DFT results

r²SCAN predicts that Co3Ni (space group Pmm2, no. 25) has an elastic constant C44 of 101 GPa, an elastic constant C55 of 71.6 GPa and an elastic constant C66 of 92.3 GPa.
r²SCAN predicts that CrCo4Ni (space group P4/mmm) has an imaginary part of the interband dielectric function at 3 eV of 20 and an imaginary part of the interband dielectric function at 5 eV of 4.9.
r²SCAN gives Mo2N (space group Pmmn, no. 59) a resistivity × MFP, worst axis of 27.2 ×10⁻¹⁶ Ω m².
r²SCAN gives ZnIn8Bi2 (space group Immm) an imaginary part of the interband dielectric function at 3 eV of 8.6 and an imaginary part of the interband dielectric function at 5 eV of 2.1.
r²SCAN gives Pd4PtBi (space group C2/m) a plasma frequency ωp of 3.76 eV, a vF,rms of 4.14 ×10⁵ m/s, a ρ·λ of 15.5 ×10⁻¹⁶ Ω m², a minimum plasma frequency of 3.32 eV, a largest principal value of ωp of 4.00 eV and an electrical resistivity times electron mean free path (ρ·λ) for transport along the best axis of 13.5 ×10⁻¹⁶ Ω m².
r²SCAN predicts that La5PdRu2 (space group I4/mcm, no. 140) has a dNN(La–Ru) of 2.84 Å and a dNN(La–Pd) of 3.34 Å.
r²SCAN gives Mn3Ni (space group P6_3/mmc, no. 194) a free-carrier plasma energy without interband screening of 3.47 eV, an energy of the lowest-lying plasmon of 13.21 eV, a solar absorptance αs (opaque) of 43 %, a luminous transmittance of a 10 nm thick film of 18 % and a mean imaginary dielectric constant ε₂ due to interband transitions at wavelengths of 800 to 2500 nm of 31.
r²SCAN gives CrCoRu (space group P21/m) a volume of 12 Å³ per atom.
r2SCAN+U gives F6NaRb2Ti (space group Immm, no. 71) a me*[100] of 16 m_0 and an electron effective mass me* along the b direction of 27 m_0.
HSE06 predicts that CaSiN2 (space group P21/c) has a theoretical bandgap energy of 5.1 eV. Measurements on CaSiN2 (Pbca) find an optical gap of 4.5 eV (at an unstated temperature, by diffuse reflectance).
r²SCAN predicts that CaIr3Ni2 (space group P6/mmm, no. 191) has an optical dielectric constant (real part, 633 nm) of -8.5 and an absorptive part ε2 of the complex permittivity for 633 nm light of 28.
r2SCAN+rVV10 predicts that Fr2ZnBr4 (space group P21/m) has a theoretical bandgap energy of 4.1 eV.